DFT results

## barium aluminate (BaAl2O4) (No. 182)
DFT (r2SCAN) results
volume: 14.9 Å^3/atom
experiment: volume 14.82 Å³/atom (diffraction)